Calculated properties

MgZn<sub>3</sub>O<sub>4</sub> (P-43m, No. 215), -1.5% uniaxial deformation along [001] | DFT-LDA | calculated band-gap energy 1.26 eV; vs experiment: Mg0.25Zn0.75O (alloy, wurtzite, P63mc): band gap = 3.8 eV (film, 300 K, optical absorption)
CaAgCuSi<sub>2</sub> (I-4m2, No. 119), P = 4.5 GPa | HISS | calculated band-gap energy 0.00 eV
BS (Fmm2, No. 42) | HSE06+D3 | calculated band-gap energy 3.06 eV; vs experiment: BS (rhombohedral layered r-BS, R-3m): band gap = 3.1 eV (powder, 300 K, UV-visible absorption spectroscopy)
MgTa<sub>3</sub>C (Pm-3m, No. 221) | r²SCAN+SOC | calculated band-gap energy 0.00 eV
AlB<sub>2</sub>N<sub>2</sub>P (I-4m2, No. 119), +3% strain along [110], no Poisson relaxation | HSE | calculated band-gap energy 2.11 eV
Sc3GeO (Pm-3m) | WC | calculated band-gap energy 0.00 eV
AgYAl (P63/mmc), on the lattice of MgYAl | OFR2 | calculated band-gap energy 0.00 eV
Ti3CoPt2Ge3 (R32) | PBEsol+DMFT | calculated band-gap energy 0.00 eV
Mg<sub>2</sub>Ge<sub>4</sub>TeS<sub>2</sub>Se<sub>3</sub> (Cm, No. 8) | evGW@r²SCAN | calculated band-gap energy 0.68 eV
CuAu-type InGaAs<sub>2</sub>, +3% strain along [001], no Poisson relaxation | PBEsol+SOC | calculated band-gap energy 0.00 eV; vs experiment: unstrained Ga0.5In0.5As (alloy, F-43m): band gap = 0.75 eV
ScNbMoGa (P4mm), +1% biaxial strain in the (110) plane, other dimensions held | HISS | calculated band-gap energy 0.00 eV
HfNbZnIn (P4mm, No. 99) | GGA-PBEsol | calculated band-gap energy 0.00 eV
Zn4SSe2Te (Pmm2), +2.4% shear strain between [100] and [010] | DD-PBE0 | calculated band-gap energy 2.01 eV
Ag<sub>2</sub>Si (P4/nmm, No. 129) | HSE | calculated band-gap energy 0.00 eV
SrCaSb (I4/mmm, No. 139) | HSE | calculated band-gap energy 0.64 eV
ZrGeO4 (Cmmm), +1.6% biaxial strain in the (010) plane | DD-r²SCANH | calculated band-gap energy 3.56 eV